DFT results

r2SCAN with HSE06 band edges predicts that Li_Ca in CaSi(BO₃)₂ (R3̄) (in the growth that favours it most) (remark: further charges may be stable) has a formation energy with Fermi level at valence band top (charge +1) of 2.81 eV, a formation energy with Fermi level at valence band top (charge 0) of 2.12 eV and a formation energy with Fermi level at valence band top (charge -1) of 3.93 eV. DFT (r2SCAN) predicts that the (1-11) surface of CuRuF6 (P-1) (ending in half a plane of F over 2 F and CuRu) has an outer atoms move out from slab middle (F) of 0.13 Å. hybrid DFT (HSE06) gives a K₃Mo₂Br₉(101̄1) slab (P6₃/m) (Br termination above K, from the bulk band edges) an electron affinity of 2.93 eV. r2SCAN with HSE06 band edges gives V_Se in ZnBe₂Se₃ (Cc) (site 4a at 0.14 0.1 0.39, in the growth that favours it most) (remark: further charges may be stable) a formation energy with Fermi level at valence band top (charge +2) of -0.23 eV, a formation energy with Fermi level at valence band top (charge +1) of 1.31 eV, a formation energy with Fermi level at valence band top (charge 0) of 2.23 eV, a formation energy with Fermi level at valence band top (charge -1) of 5.11 eV, a formation energy with Fermi level at valence band top (charge -2) of 7.95 eV and a formation energy with Fermi level at valence band top (charge -3) of 12.07 eV. hybrid DFT (HSE06) predicts that a Zr_Hf-Y_Hf pair in monoclinic HfO₂ (remark: the host may rearrange around Y_Hf(+1)) has a binding energy (positive if they attract) (Fermi level at the host's own trapped hole's level) of -0.02 eV. r2SCAN with HSE06 band edges predicts that N on O's site in Hf7ZrO16 (P1) (site 1a at 0.68 0.43 0.3) (remark: further charges may be stable) has an emission width at 300 K (electron capture at charge 0) of 0.69 eV. hybrid DFT (HSE06) predicts that Hᵢ in rhombohedral BaTiO₃ (R3m) (remark: further charges may be stable) has a zero phonon line (hole capture at charge 0) of 3.44 eV, a relaxation energy (hole capture at charge 0) of 0.77 eV, a mean phonon energy (hole capture at charge 0) of 80 meV, a lower bound on the Huang Rhys factor (hole capture at charge 0) of 9.6, a classical barrier to nonradiative capture (hole capture at charge 0) of 2.33 eV and an emission peak if radiative (hole capture at charge 0) of 2.67 eV. DFT (r2SCAN) gives a Cu₅Cr₂O₁₀(001) slab (P1̄) (O termination above O and Cu) a surface energy of 0.25 J/m². r2SCAN with HSE06 band edges predicts that Co_Hg in HgBeSe₂ (I4̄2d) (in the growth that favours it most) has a formation energy with Fermi level in mid gap of 0.08 eV. DFT (r2SCAN) predicts that an isolated Rh impurity in hexagonal YSi₂ (remark: it replaces Si; with a chemical potential of 0.0 eV for the replaced atom) has a heat of solution from its element of -3.13 eV. DFT (r2SCAN) gives an isolated Co impurity in alpha-Ta₂C (P3̄m1) (remark: it replaces Ta; with a chemical potential of -0.64 eV for the replaced atom) a heat of solution from its element of 2.21 eV. hybrid DFT (HSE06) gives Hᵢ in MgP₂O₆ (C2/c) a transition level above valence band (+1/-1) of 4.60 eV and a transition level below conduction band (+1/-1) of 3.14 eV. r2SCAN+rVV10 with HSE06 band edges predicts that V_Ge in Sr₂Ge₂Se₅ (P2₁/c) (site 4e at 0.49 0.02 0.69) (remark: further charges may be stable) has a transition level above valence band (+2/0) of 0.87 eV, a transition level below conduction band (+2/0) of 1.28 eV, a transition level above valence band (0/-1) of 1.41 eV, a transition level below conduction band (0/-1) of 0.74 eV, a transition level above valence band (-1/-2) of 1.51 eV and a transition level below conduction band (-1/-2) of 0.64 eV. r2SCAN with HSE06 band edges gives V_Sr in delta′-SrSiO₃ (site 4e at 0.22 0.1 0.13, in the growth that favours it most) (remark: further charges may be stable) a formation energy with Fermi level at valence band top (charge +2) of 3.34 eV, a formation energy with Fermi level at valence band top (charge +1) of 3.66 eV, a formation energy with Fermi level at valence band top (charge 0) of 4.37 eV, a formation energy with Fermi level at valence band top (charge -1) of 4.94 eV and a formation energy with Fermi level at valence band top (charge -2) of 7.14 eV. DFT (r2SCAN) gives a Nd₂AuP₂O(201̄) slab (C2/m) (Nd termination above P) an outer atoms move out from slab middle (Nd) of -0.09 Å. r2SCAN+rVV10 predicts that a Sr₃SbP(100) slab (Pnma) (2 Sr termination above Sb, from the bulk band edges) has an ionization potential of 2.52 eV. hybrid DFT (HSE06) predicts that Ge_As in Ba₃As₂P₄O₁₆ (C2/c) has a transition level above valence band (+1/-1) of 2.50 eV and a transition level below conduction band (+1/-1) of 3.66 eV. DFT (r2SCAN) predicts that a Ga₄As₃P(100) slab (P4̄3m) (half a layer of Ga termination above AsP and, on the other side, half a layer of Ga termination above 2 As) has a mean surface energy of 1.03 J/m², an empty surface states below conduction bottom of 0.22 eV and a mean tensile surface stress averaged over directions of 0.1 N/m. DFT (r2SCAN) predicts that a self-trapped hole (STH) in LiNbO3-type MgSnO₃ has a trapping energy of 0.67 eV, a level above valence band of 1.87 eV, a distortion energy of 1.20 eV and a hopping barrier of 0.06 eV. DFT (r2SCAN) gives the (211) surface of BiCu2O4 (I41/a) (ending in O over BiO and, on the other side, ending in Cu over O) a mean surface energy of 0.83 J/m² and a mean tensile surface stress averaged over directions of 1.9 N/m. r2SCAN with HSE06 band edges gives N_Se in CoPSe (Pbca) (in the growth that favours it most) (remark: further charges may be stable) a formation energy with Fermi level in mid gap of 3.14 eV. r2SCAN+U+rVV10 gives CrF₄ (C2/c) a volume of 11.7 Å³ per atom. In the lab, it shows a volume of 12.42 Å³/atom (diffraction). DFT (r2SCAN) gives a substitutionally disordered alloy of Fe₀.₄₆₇Co₀.₅₃₃Ti₂S₄ (C2/m) (remark: One of its two starts of the spins gave no result, and may have been far lower, so its energies are only upper limits) a mean nearest neighbour distances (Fe–S) of 2.44 Å and a mean nearest neighbour distances (Co–S) of 2.42 Å. hybrid DFT (HSE06) gives SrSI (C2/m) a calculated layer band gap of 3.75 eV.